Simulation summary

cesium calcium hydride (#221) (+2% (111) biaxial strain) was studied in r2SCAN+D4 (remark: without LO-TO splitting), where its ω_max(Γ) equals 978 cm-1.
Within optB88-vdW, InGaN2 (#156) (+2% biaxial strain parallel to (10-10), zero out-of-plane strain) is found to have an energy difference ΔE with respect to the unstrained lattice of 11.53 meV per atom and an average in-plane stress (tensile positive) of 6.077 GPa.
Within revPBE, Hf2Zr3NbN6 (#156) (remark: doubtful: it includes the strain energy of another functional's geometry) is found to have a formation energy of -1.62 eV/atom.
Within SevenNet-l3i5 (machine-learned potential), FeCoCdPb (P4mm) is found to have a bulk elastic modulus of 96 GPa.
Ba2MgTe3 (#174) was studied in PBE, where its orientationally averaged effective hole mass (harmonic average) equals 0.879 mₑ.
Within LDA, Mg2TiSiO6 (#146) (remark: doubtful: it includes the strain energy of another functional's geometry) is found to have a formation energy of -3.16 eV/atom.
LiTi3S6 (#164) was studied in LDA (remark: doubtful: it includes the strain energy of another functional's geometry), where its formation energy equals -1.53 eV/atom.
ZrSnSe4 (#82) was studied in PBEsol, where its ρ_calc equals 4.833 g cm⁻³, its average nearest-neighbor distance equals 2.537 Å, its cell parameter a equals 5.753 Å, its c lattice constant equals 10.92 Å and its mean Se-site bond distance (CN = 2) equals 2.543 Å.
Within PBEsol, marcasite-type ruthenium diantimonide (+1.5% (100) biaxial strain) (remark: without LO-TO splitting) is found to have an ω_max(Γ) of 241 cm-1.
Within SevenNet-0 (machine-learned potential), BaMnSb2 (I4/mmm) (+1.5% uniaxial strain along [110], other dimensions held) is found to have an energy difference ΔE with respect to the unstrained lattice of 1.222 meV per atom and a σ_uniaxial (tensile > 0) of 0.816 GPa.
In the lab, SnSb (alloy, R-3m) shows a band gap of 0 eV (metallic, no gap). Within revTPSS, rock-salt SnSb (Fm-3m) is found to have a calculated bandgap of 0.00 eV.
TaMoCN (#8) was studied in rVV10, where its calculated bandgap equals 0.00 eV.
Within r²SCAN, Pb2GaNbO6 (Amm2) is found to have an orientationally averaged effective hole mass (harmonic average) of 0.567 mₑ.
Cu2HOI (Pnma) was studied in PBEsol, where its min. optical phonon freq. at Γ (imag. as negative) equals -43.98 cm-1.
Within r2SCAN+rVV10, W2Mo2Se7Te (#8) is found to have a cell parameter a of 27.23 Å, a lattice parameter b of 3.333 Å, a c lattice constant of 5.766 Å, a ρ_calc of 8.048 g cm⁻³, an average nearest-neighbor distance of 2.542 Å and a conventional-cell β of 102.2 deg.
Within HSE06, ZrSnS4 (P-3m1) is found to have a calculated bandgap of 1.76 eV.